First-principles data

NiS2F2 (space group #2) by r²SCAN+rVV10 (remark: has imaginary modes; may be too low, without LO-TO splitting) => largest phonon frequency in the Brillouin zone 682 cm⁻¹
ordered AgIn0.5Ga0.5O2 (space group #164) by r²SCAN => largest phonon frequency in the Brillouin zone 674 cm⁻¹, ⟨ω_ph⟩ 300 cm⁻¹, first-moment Debye temperature 575 K, widest gap in the phonon density of states 24 cm⁻¹, ZPE 55.8 meV/atom, gravimetric heat capacity at constant volume (298 K) 0.349 J/(g K)
ordered Sb2Se2.25S0.75 (space group #2) by r²SCAN+rVV10 => largest phonon frequency in the Brillouin zone 320 cm⁻¹, highest LO phonon frequency at Γ 320 cm⁻¹, ⟨ω_ph⟩ 129 cm⁻¹, first-moment Debye temperature 248 K, widest gap in the phonon density of states 28 cm⁻¹, ZPE 24.0 meV/atom
strontium tin selenide SrSn4Se8 (space group #166) by r²SCAN+rVV10 => largest phonon frequency in the Brillouin zone 242 cm⁻¹, ⟨ω_ph⟩ 118 cm⁻¹, first-moment Debye temperature 227 K, widest gap in the phonon density of states 0 cm⁻¹, ZPE 22.0 meV/atom, gravimetric heat capacity at constant volume (298 K) 0.263 J/(g K)
Mg2MoO4(SeO3) (space group P21) by r²SCAN => largest phonon frequency in the Brillouin zone 984 cm⁻¹, highest LO phonon frequency at Γ 984 cm⁻¹, ⟨ω_ph⟩ 391 cm⁻¹, first-moment Debye temperature 750 K, widest gap in the phonon density of states 110 cm⁻¹, ZPE 72.7 meV/atom
intermetallic Y6Pt13Al4 (space group #229) by r²SCAN => largest phonon frequency in the Brillouin zone 362 cm⁻¹, ⟨ω_ph⟩ 147 cm⁻¹, first-moment Debye temperature 283 K, widest gap in the phonon density of states 131 cm⁻¹, ZPE 27.4 meV/atom, gravimetric heat capacity at constant volume (298 K) 0.171 J/(g K)
AuAsSe (space group #29) by r²SCAN+rVV10 => largest phonon frequency in the Brillouin zone 263 cm⁻¹, highest LO phonon frequency at Γ 261 cm⁻¹, ⟨ω_ph⟩ 146 cm⁻¹, first-moment Debye temperature 281 K, widest gap in the phonon density of states 33 cm⁻¹, ZPE 27.2 meV/atom
CsEr6CI12 (space group #148) by r²SCAN+rVV10 (remark: may be too low, without LO-TO splitting) => largest phonon frequency in the Brillouin zone 294 cm⁻¹
SrO (space group P63/mmc) by r²SCAN => largest phonon frequency in the Brillouin zone 478 cm⁻¹, ⟨ω_ph⟩ 225 cm⁻¹, first-moment Debye temperature 431 K, widest gap in the phonon density of states 0 cm⁻¹, ZPE 41.8 meV/atom, gravimetric heat capacity at constant volume (298 K) 0.431 J/(g K); vs lab value: SrO (rock salt, Fm-3m): Debye temperature 446 K (calorimetric, from very high temperature heat capacity)
Y6CrSi2S14 (space group #1) by r²SCAN => largest phonon frequency in the Brillouin zone 577 cm⁻¹, highest LO phonon frequency at Γ 574 cm⁻¹, ⟨ω_ph⟩ 228 cm⁻¹, first-moment Debye temperature 438 K, widest gap in the phonon density of states 93 cm⁻¹, ZPE 42.5 meV/atom
intermetallic La3Pt3Bi4 (space group #220) by r²SCAN+rVV10 => largest phonon frequency in the Brillouin zone 132 cm⁻¹, ⟨ω_ph⟩ 83 cm⁻¹, first-moment Debye temperature 160 K, widest gap in the phonon density of states 0 cm⁻¹, ZPE 15.5 meV/atom, gravimetric heat capacity at constant volume (298 K) 0.134 J/(g K); vs lab value: Debye temperature 175 K (cubic I-43d, calorimetric, specific heat)
Ba2AgTeO6 (space group #87) by r²SCAN => largest phonon frequency in the Brillouin zone 670 cm⁻¹, ⟨ω_ph⟩ 280 cm⁻¹, first-moment Debye temperature 538 K, widest gap in the phonon density of states 92 cm⁻¹, ZPE 52.1 meV/atom, gravimetric heat capacity at constant volume (298 K) 0.342 J/(g K)
nickel titanium oxide Ni15Ti4O24 (space group #164) by r²SCAN+U => largest phonon frequency in the Brillouin zone 793 cm⁻¹, ⟨ω_ph⟩ 366 cm⁻¹, first-moment Debye temperature 702 K, widest gap in the phonon density of states 12 cm⁻¹, ZPE 68.1 meV/atom, gravimetric heat capacity at constant volume (298 K) 0.562 J/(g K)
ThCr2Si2-type LaCo2Si2 by r²SCAN => largest phonon frequency in the Brillouin zone 380 cm⁻¹, ⟨ω_ph⟩ 228 cm⁻¹, first-moment Debye temperature 438 K, widest gap in the phonon density of states 51 cm⁻¹, ZPE 42.5 meV/atom, gravimetric heat capacity at constant volume (298 K) 0.355 J/(g K)
potassium silver calcium bromide K2AgCaBr5 (space group #36) by r²SCAN+rVV10 => largest phonon frequency in the Brillouin zone 234 cm⁻¹, highest LO phonon frequency at Γ 234 cm⁻¹, ⟨ω_ph⟩ 101 cm⁻¹, first-moment Debye temperature 193 K, widest gap in the phonon density of states 7 cm⁻¹, ZPE 18.8 meV/atom
scandium selenide Sc2Se3 (space group #148) by r²SCAN => largest phonon frequency in the Brillouin zone 313 cm⁻¹, highest LO phonon frequency at Γ 313 cm⁻¹, ⟨ω_ph⟩ 163 cm⁻¹, first-moment Debye temperature 313 K, widest gap in the phonon density of states 0 cm⁻¹, ZPE 30.4 meV/atom